[PBE0@PBE] rutile HfO2 (P42/mnm), (100) surface, 12.0 Å film: theoretical band gap = 6.74 eV [lab value: bulk HfO2 (amorphous): band gap 5.7 eV (electron energy loss spectroscopy)]
[HSE06@PBE] ordered Si0.5Ge0.5 (Pmma): theoretical band gap = 0.84 eV [lab value: Si0.5Ge0.5 (alloy, amorphous): optical gap 1.45 eV (film, hydrogenated a-Si,Ge:H, about 50 at.% Ge, glow discharge, Tauc plot)]
[r2SCAN+D3(BJ)] Ga2GeSiO7 (Cm), (010)-oriented surface, 8.1 Å thick film: theoretical band gap = 2.92 eV
[DFT-PBE] TiHfZrNbO8 (Pmmm): theoretical band gap = 0.00 eV
[DFT (r2SCAN)] Ti3VWSi3 (P6322): theoretical band gap = 0.00 eV
[PBEsol+D3(BJ)] SbGaSe2Te (R3m), sheet, 2-layer slab: theoretical band gap = 0.00 eV
[DFT-PBE] NbWSe4 (Cm), sheet, 1 monolayer: theoretical band gap = 0.00 eV
[DFT (r2SCAN)] layered LiTiO2 (R-3m), (11-20)-oriented surface, 4.3 Å thick film: theoretical band gap = 0.00 eV
[DFT-PBEsol] PbSi2GeSn2 (P3m1): theoretical band gap = 0.00 eV
[DFT-PBE] HfRhGa (P-62m), (10-10) surface, 12.5 Å film: theoretical band gap = 0.00 eV
[PW91] TiNiSi2 (Pmmn), (001)-oriented surface, 14.5 Å thick film: theoretical band gap = 0.00 eV
[DFT (r2SCAN)] Ti2HfCN2 (P-3m1), (10-10)-oriented surface, 8.0 Å thick film: theoretical band gap = 0.00 eV
[hybrid DFT (HSE06)] ThTe2I2 (C2/m), sheet, 3-layer slab: theoretical band gap = 1.69 eV
[DFT (r2SCAN)] TaWN2 (P3m1), (11-20)-oriented surface, 6.1 Å thick film (remark: doubtful: the gap is so narrow that the bands may be crossed or inverted): theoretical band gap = 0.04 eV
[HSE06@PBE] wurtzite CdSe (P63mc), (10-10) surface, 7.5 Å film: theoretical band gap = 2.13 eV [lab value: bulk CdSe (P63mc): band gap 1.74 eV (300 K)]
[HSE06+D3(BJ)] InGaZnO4 (R3m), (11-20) surface, 6.6 Å film: theoretical band gap = 3.20 eV [lab value: bulk InGaZnO4 (R-3m): band gap 3.27 eV (powder, optical gap)]
[PBE0@PBE] beta-Si3N4 (P63/m), (0001) surface, 5.8 Å film: theoretical band gap = 4.48 eV [lab value: bulk Si3N4 (amorphous): band gap 5.0 eV (stoichiometric)]
[DFT (r2SCAN)] NbNiSi (F-43m), (110) surface, 6.0 Å film: theoretical band gap = 0.00 eV
[DFT (LDA)] SnPtS4 (C2/m), sheet, 1 layer: theoretical band gap = 1.09 eV
[HSEsol] anatase titanium(IV) oxide (I41/amd), (100)-oriented surface, 5.7 Å thick film: theoretical band gap = 3.63 eV [lab value: bulk TiO2 (anatase, I41/amd): band gap 3.2 eV]
[r2SCANh] ordered In0.5Ga0.5N (P3m1): theoretical band gap = 1.31 eV [lab value: In0.5Ga0.5N (alloy, wurtzite, P63mc): band gap 1.75 eV (film, 295 K, optical absorption)]
[DFT (r2SCAN)] indium monoarsenide, (110) film, ≈11-Å-thick layer: theoretical band gap = 1.00 eV
[HSE06@PBE] Sn2S3Se (C2/m): theoretical band gap = 1.53 eV
[DFT-PBE] NiBi2 (C2/m), (001)-oriented surface, 10.9 Å thick film: theoretical band gap = 0.00 eV
[DFT-PBEsol] Mg2ZnO3 (P-3m1), (10-10)-oriented surface, 5.2 Å thick film: theoretical band gap = 1.33 eV
[rev-vdW-DF2] ordered Hg0.5Zn0.5S (P3m1), (11-20)-oriented surface, 8.0 Å thick film: theoretical band gap = 1.42 eV
[DFT-PBEsol] BaSeS3 (P21/m), (001) surface, 6.8 Å film: theoretical band gap = 1.22 eV
[DFT-PBEsol] MgO (Fm-3m), (110) surface, 8.9 Å film: theoretical band gap = 2.07 eV [lab value: bulk MgO (rock-salt, Fm-3m): band gap 7.8 eV (approximate)]
[PBE0@PBE] argutite (germanium(IV) oxide), (001)-oriented surface, 4.3 Å thick film: theoretical band gap = 2.89 eV [lab value: bulk GeO2 (rutile, P42/mnm): band gap 4.68 eV]
[HSE06@PBE] YAl2N3 (Cmc21), (110) surface, 15.0 Å film: theoretical band gap = 3.17 eV
[hybrid DFT (HSE06)] half-Heusler YAuSn: theoretical band gap = 0.21 eV
[TPSS] tetraindium triselenide (Pnnm), (110)-oriented surface, 9.3 Å thick film: theoretical band gap = 0.24 eV [lab value: bulk In4Se3 (Pnnm): band gap 0.65 eV (approximate)]